- orthorhombic TlNbTeO₆ (space group Ima2): DFT-r2SCAN theoretical density 6.30 g/cc, decomposition energy (negative if stable) -58 meV per atom, cohesive energy 4.90 eV/atom
- hexagonal close-packed ruthenium: DFT-r2SCAN formation enthalpy 0.0 eV/atom
- orthorhombic Ca₃Au (space group Pnma): DFT-r2SCAN average volume per atom 33 Å³ per atom; vs experiment: volume 33.03 Å³/atom (diffraction)
- orthorhombic Li₂NiMn(PO₄)₂ (space group Pmc2₁): r2SCAN+U lowest optical phonon frequency at Γ 104 cm-1
- monoclinic Y₂FeGaO₆ (space group P2₁/c): r2SCAN+U modulus of rigidity (G) 93 GPa, Young's modulus 240 GPa
- monoclinic RhHgTl₃ (space group C2/m): DFT-PBEsol logarithmic average phonon frequency ω_log 5.1 meV, defect-free London length λL 60 nm, ξ0 (clean limit) 440 nm, superconducting gap variation over the Fermi surface 49 %, product λ⟨ω²⟩ of EPC constant and mean square phonon frequency 38 meV²
- trigonal FeAl₂S₄ (iron thioaluminate) (space group P-3m1): r2SCAN+rVV10 thermal-conductivity-weighted median phonon mean free path at 300 K from r2SCAN BTE calculations 34.4 nm, Γ_4ph/Γ_total of heat-carrying phonons at 300 K (r2SCAN, BTE) 7.6 %
- tetragonal TlLaF₄ (space group P4/mmm): DFT-HSE06 calculated minimum direct band gap 5.44 eV, theoretical density 6.19 g/cc, decomposition energy (negative if stable) 11 meV per atom